DFT results

Within MACE-MPA-0+D3(BJ) (machine-learned potential), SnPtS2Se2 (P3m1) (+2.4% uniaxial strain along [1-100]) is found to have an energy difference ΔE with respect to the unstrained lattice of 4.313 meV atom⁻¹ and a uniaxial normal stress (compression negative) of 2.616 GPa. HgZnSSe (R3m) was studied in DFT (PBEsol), where its C33 equals 107.9 GPa, its C44 equals 18.74 GPa, its Poisson's ratio (Voigt–Reuss–Hill average) equals 0.348, its isotropic aggregate V_P equals 3.708 km s⁻¹, its transverse elastic wave velocity in the polycrystal equals 1.791 km s⁻¹ and its Debye temperature (elastic) equals 208.5 K. Within DFT (PBEsol), CdNi2SiO6 (P-3m1) is found to have a volumetric mass density of 5.825 g/cm3, a ⟨d_NN⟩ of 1.883 angstrom, a lattice parameter a of 3.295 angstrom, a unit-cell edge length c of 10.73 angstrom and a Ni-site bond length averaged over the 5 nearest neighbours of 1.878 angstrom. In the lab, unstrained CuF2 (P21/c) shows a volume of 11.57 Å³/atom (diffraction). Within MACE-MPA-0 (machine-learned potential), rutile-type CuF2 (No. 136) ((001)-plane biaxial strain: -2.4%) is found to have an atomic volume of 11.5 Å³/atom. Within DFT (PBEsol), HfWO5 (Pmc21) (on the lattice of TiWO5) (remark: doubtful) is found to have a harmonic average of the effective mass of holes over crystal directions of 4.199 m₀. CoPtPd2Si4 (Pm) was studied in BLYP, where its atomic volume equals 15.3 Å³/atom. trigonal Ta5HfN6 (No. 162) (constrained to the Ta5MoN6 lattice) was studied in DFT-LDA, where its theoretical energy band gap equals 0.00 eV. Within r2SCAN meta-GGA, monoclinic Co4B3 (No. 15) is found to have a N(E) within ~0.4 eV of E_F of 0.750 states/eV per atom, a spin polarization around the Fermi energy of -52.89 % and a highest spin moment of any atom of 1.074 Bohr magnetons. tetragonal PbSi4Ge5 (No. 119) ((001)-plane biaxial strain: -2%) was studied in revTPSS, where its theoretical energy band gap equals 0.00 eV. orthorhombic Cr2WSi6 (No. 21) ((001) in-plane biaxial strain of +2%, no out-of-plane cell relaxation) was studied in DFT (PBEsol), where its ⟨d_NN⟩ equals 2.477 angstrom, its shortest W–X distance (X in the first shell) equals 2.559 angstrom and its longest W–neighbour distance in the first coordination sphere equals 2.631 angstrom. monoclinic Ga8P7Sb (No. 8) (+1.5% strain applied along the [010] axis) was studied in DFT (PBE), where its atomic volume equals 22.1 Å³/atom. Within DFT (PBE), a sheet of In2SeS (biaxial strain ε_∥ = -1.2%) (remark: doubtful) is found to have an EA of 4.46 eV.